First-principles data

rhombohedral Bi₂Cu₃K₂Rb (No. 166) was studied in DFT-r2SCAN, where its formation energy from the elements equals -0.2 eV per atom.

tetragonal AlCo₂Cu (No. 123) was studied in DFT-r2SCAN (remark: doubtful), where its softest optical mode frequency at q = 0 (negative if unstable) equals 64.20 1/cm.

r-BN (R3m) (at 1.5 GPa) was studied in LDA (VWN), where its computed bandgap energy equals 3.9 eV. Measurements on BN (3-layer polytype, R3m) at ambient pressure find an optical gap of 5.95 eV (8 K, micro-photoluminescence).

Within r2SCAN+rVV10, monoclinic BrCoTe (No. 11) (on the lattice of CoTeI) is found to have a shear modulus (VRH average) of 12.80 GPa, a Hill-averaged Young's modulus of 29.47 GPa and a Hill-averaged Poisson ratio of 0.151.

Within DFT-PBEsol, YCo3Ni2 (P6/mmm) (spins parallel) is found to have a unit-cell parameter a of 4.780 angstrom, a c-axis lattice parameter of 3.958 angstrom, a density of 8.122 g/cc and a mean NN distance of 2.459 angstrom.

Within DFT-PBEsol, tetragonal As₂NiRuTi₂ (No. 122) is found to have a formation energy from the elements of -0.7 eV per atom.

HfZn3Ga3 (R-3m) (-1.5% biaxial strain in the (0001) plane) was studied in DFT-r2SCAN, where its unit-cell parameter a equals 5.420 angstrom, its c-axis lattice parameter equals 14.28 angstrom, its density equals 8.006 g/cc, its mean NN distance equals 2.710 angstrom, its shortest Hf–neighbor distance in the first coordination shell equals 2.710 angstrom and its distance from Hf to its farthest first-shell neighbor equals 2.848 angstrom.

Within SevenNet-l3i5+D3(BJ) (machine-learned potential), C46H26Br6N8O12 (P-1) (at 1.5 GPa) (remark: without LO-TO splitting) is found to have a highest-frequency Γ mode without LO–TO splitting of 3384 1/cm.

Within DFT-PBEsol, cubic Cl₃FeRb (No. 221) is found to have a formation energy from the elements of -1.2 eV per atom.

Within MACE-MPA-0 (machine-learned potential), monoclinic Co₆FeGa₃ (No. 11) (+3% uniaxial strain along [100], other dimensions held) is found to have an energy relative to the unstrained structure of 9.511 meV atom⁻¹ and a uniaxial normal stress (compression negative) of 8.236 GPa.

Within DFT-r2SCAN, rhombohedral AsBiPd₆ (No. 166) (-0.75% uniaxial strain along [0001]) is found to have a unit-cell parameter a of 4.554 angstrom, a c-axis lattice parameter of 21.86 angstrom, a density of 11.70 g/cc, a mean NN distance of 2.625 angstrom, a shortest As–neighbor distance in the first coordination shell of 2.455 angstrom and a distance from As to its farthest first-shell neighbor of 2.726 angstrom.

tetragonal Ba₂FeO₆Ta (No. 123) (+1.6% biaxial strain in the (001) plane, other dimensions held) was studied in r2SCAN+rVV10 (remark: not the ground state), where its density of states within about 0.2 eV of the Fermi energy equals 0.138 states/eV per atom, its spin polarization P close to the Fermi level equals -69.14 % and its largest single-site spin moment (m_max) equals 4.067 Bohr magnetons.

Within M11, orthorhombic Cd₂Cs₂KMg₂RbSb₄ (No. 42) is found to have a computed bandgap energy of 4.8 eV.

Within PBEsol+DMFT, tetragonal CoPt₃ (No. 129) is found to have a long-time d-shell moment in the paramagnet (maximum over sites) of 1.326 Bohr magnetons, a largest equal-time local magnetic moment of any d shell of 1.808 Bohr magnetons and a quasiparticle mass renormalisation of 2.486.

Within HSEsol, Ni6Ga2Al (C2/m) is found to have a density of states within about 0.2 eV of the Fermi energy of 0.410 states/eV per atom.

Within SCAN+rVV10, triclinic C₁₀H₁₀Cl₂HgN₆O₂ (No. 2) (at 6 GPa) is found to have a directional harmonic mean hole mass ⟨1/mh*⟩⁻¹ of 1.360 m_0.